When L12-ordered Ni3Co is calculated with hybrid DFT (HSE06), the V/N is 11.1 Å³ per atom.
In experiments on LaRuSi (P4/nmm), the volume is 20.92 Å³/atom (diffraction). When LaRuSi [P4/nmm] is calculated with DFT-PBEsol, the V/N is 20.8 Å³ per atom.
When TaPd [P4/mmm] is calculated with hybrid DFT (HSE06), the V/N is 16.0 Å³ per atom.
When ZrCuGe2 [P4/nmm] is calculated with DFT (LDA), the V/N is 15.7 Å³ per atom.
As measured, Ca2SiO4 (Pnma) has a volume of 14.02 Å³/atom (diffraction). When gamma-Ca2SiO4 [Pnma] is calculated with DFT (LDA), the V/N is 13.1 Å³ per atom.
We ran PET-OMat-S (machine-learned potential) on B3PAsSb [Imm2] and found that its V/N is 14.6 Å³ per atom.
We ran DFT (LDA) on LaRhH6 [R-3m] and found that its V/N is 8.6 Å³ per atom.
When Sr3Ga2SnSi [Imm2] is calculated with r2SCAN+SOC, the V/N is 28.9 Å³ per atom.
We ran vdW-DF2 on MgPtGa3 [I4mm] and found that its V/N is 20.7 Å³ per atom.
We ran DFT (r2SCAN) on ZrTi2VGe2 [P4mm] and found that its V/N is 16.7 Å³ per atom.
When MnCo2Ge [Fm-3m] (at 7.5 GPa) is calculated with HISS (remark: doubtful: the run may have ended in a false, metastable or unconverged electronic or spin state), the V/N is 11.4 Å³ per atom.
We ran SevenNet-l3i5 (machine-learned potential) on Mg2ZnCdTi2O8 [Imm2] and found that its V/N is 11.6 Å³ per atom.
We ran mBEEF on L21 TaCo2Al (-2.25% uniaxial strain along [110]) and found that its V/N is 12.6 Å³ per atom.
We ran DFT (LDA) on SrTiN2 [R-3m] and found that its V/N is 12.1 Å³ per atom.
We ran DFT (r2SCAN) on Nb6RhNi [Pm-3] and found that its V/N is 16.7 Å³ per atom.
We ran DFT (r2SCAN) on Mo3B2 [P4/mbm] and found that its V/N is 11.4 Å³ per atom.
We ran hybrid DFT (HSE06) on PdPt5Fe2 [I4/mmm] (remark: not the ground state) and found that its V/N is 14.7 Å³ per atom.
We ran DFT (r2SCAN) on Hg3NBr3 [Pm] and found that its V/N is 27.3 Å³ per atom.
When Ba3BPO3 (P63/mmc) is measured, the volume is 22.13 Å³/atom (diffraction). When Ba3BPO3 [P63/mmc] is calculated with DFT (r2SCAN), the V/N is 22.4 Å³ per atom.
We ran MS2 on NbAuAl [I4mm] and found that its V/N is 16.4 Å³ per atom.
When Cs2Fe4Se3S [Amm2] is calculated with hybrid DFT (HSE06), the V/N is 20.4 Å³ per atom.
When Ga4BP4Sb [R3m] (at 6 GPa) is calculated with HSE12s, the V/N is 18.9 Å³ per atom.
As measured, unstrained Nb3Au2 (I4/mmm) has a volume of 17.34 Å³/atom (diffraction). We ran hybrid DFT (HSE06) on Nb3Au2 [I4/mmm] (-1.5% uniaxial strain along [100]) and found that its V/N is 17.5 Å³ per atom.
Measurements on Au5Sn (R32) find a volume of 17.88 Å³/atom (diffraction). When Au5Sn [R32] is calculated with MACE-MPA-0 (machine-learned potential), the V/N is 19.0 Å³ per atom.